Calculated properties

Q: What does GGA-PBE give for rhombohedral perovskite potassium niobate?
A: The theoretical E_g^dir is 3.394 eV.

Task: estimate the GLLB-SC result for ordered Mg0.25Zn0.75O (space group Pm).
Answer: theoretical E_g^dir 2.976 eV
Experimentally, Mg0.25Zn0.75O (alloy, wurtzite, P63mc) has a band gap of 3.8 eV (film, 300 K, optical absorption).

Task: estimate the GLLB-SC result for Cd3SeTe2 (space group Imm2) (ε_biax = +0.75% in the (001) plane).
Answer: theoretical E_g^dir 1.283 eV

Q: What does GLLB-SC give for ordered Ge1.5Si1.5N4 (space group P-6) (ε_biax = +2% in the (0001) plane, all other strains zero)?
A: The theoretical E_g^dir is 4.474 eV.

Task: estimate the HSE06@PBE result for H2Sb2HfO6 (space group P-3m1) (at 6 GPa).
Answer: theoretical E_g^dir 4.607 eV

Task: estimate the GGA-PBEsol result for Ba3CdSn4O12 (space group Pmm2) (remark: doubtful).
Answer: theoretical E_g^dir 1.113 eV

Task: estimate the GW (G0W0 from PBE) result for HfSiO4 (space group Cmmm) (on the lattice of TiSiO4).
Answer: theoretical E_g^dir 3.827 eV

Task: estimate the HSE06@PBE result for GaAlN2 (space group P3m1).
Answer: theoretical E_g^dir 4.068 eV

Q: What does r2SCAN+rVV10 give for BiSbSe3 (space group R3m)?
A: The theoretical E_g^dir is 0.364 eV.

Q: What does GGA-PBE give for rutile titanium dioxide (ε_biax = +1% in the (001) plane, all other strains zero)?
A: The theoretical E_g^dir is 1.892 eV.
In experiments on unstrained TiO2 (rutile, P42/mnm), the smallest direct gap is 3.2 eV.

Task: estimate the HSE06@PBE result for BiSb3Sn4O14 (space group R-3m).
Answer: theoretical E_g^dir 3.250 eV

Task: estimate the WC result for YGaAlN3 (space group P21).
Answer: theoretical E_g^dir 2.490 eV